Crystal	Symmetry	Case	Theory	Remark	Highest Γ-point phonon frequency [cm^-1]	lab value
Y2Pd3ZnSi4	P-4m2	-	HSE06	without LO-TO splitting	372	-
CeNi2In	Fm-3m	-	PBEsol	without LO-TO splitting	157	-
NiO	Fm-3m	-0.8% biaxial strain in the (001) plane	r²SCAN	not the ground state; without LO-TO splitting	296	NiO (Fm-3m): highest zone-centre phonon 399 cm⁻¹ (at room temperature, by infrared reflectivity, on a single crystal)
Pu2SOBr2	P-4m2	-	SevenNet-l3i5 (machine-learned potential)	without LO-TO splitting	257	-
Ru2CoNiAl4	P4mm	-	PET-OMat-S (machine-learned potential)	without LO-TO splitting	369	-
V7Cu	I4/mmm	-	PBEsol	without LO-TO splitting	305	-
K2Li2HfTe4	C2/m	-	PBEsol	without LO-TO splitting	371	-
C10H20N6NiO8S2	P-1	at 2 GPa	r2SCAN+D3(BJ)	without LO-TO splitting	3333	-
FeRuCo16	C2/m	-	MACE-MPA-0 (machine-learned potential)	without LO-TO splitting	226	-
NbW2Ge2Si4	Fmm2	-	PBEsol	without LO-TO splitting	390	-
Mg3Cd2ZnS6	P3m1	-	r²SCAN	without LO-TO splitting	397	-
CrMnAl2	P4/mmm	-	PET-OMat-S (machine-learned potential)	without LO-TO splitting	337	-
InB2NSb2	P3m1	-	HSE06	without LO-TO splitting	869	-
LuNi4Ga2Al	R-3m	-	PBEsol	without LO-TO splitting	405	-
Pd2PtAl2	C2	-	PET-OMat-S (machine-learned potential)	without LO-TO splitting	372	-
CoPt6Cu5	Immm	-	EAM (force field)	without LO-TO splitting	241	-
WMnFeAl	F-43m	-	r²SCAN	without LO-TO splitting	364	-
Pb3SiC	Ima2	-	PET-OMAD-S (machine-learned potential)	without LO-TO splitting	860	-
RuCu2Al3	P-3m1	-	PET-OMat-S (machine-learned potential)	without LO-TO splitting	317	-
Zn4P	Pm-3m	-	PET-OMAD-S (machine-learned potential)	without LO-TO splitting	391	-
Ca3Fe2O5F2	I4/mmm	-	MACE-MPA-0 (machine-learned potential)	without LO-TO splitting	672	-
Mn3ZnGe2	P6/mmm	-	SevenNet-0 (machine-learned potential)	without LO-TO splitting	301	-
C5H5BrClN	Pca21	at p = 2 GPa	PET-OMat-S+D3(BJ) (machine-learned potential)	doubtful: it relaxed to a cell whose proportions differ from the given one's by over 8%; without LO-TO splitting	3183	-
Sc3Ir2Ag3	P-62m	-	SevenNet-l3i5 (machine-learned potential)	without LO-TO splitting	282	-